DFT results

compound & space group & measured & functional & result \\
\hline
ZnTe & F-43m & band gap 2.39 eV (2 K) & QSGW & computed smallest direct gap 2.933 eV \\
In$_3$GaSb$_2$As$_6$ & P3m1 & - & DFT (r2SCAN) & volume 28.7 Å³/atom \\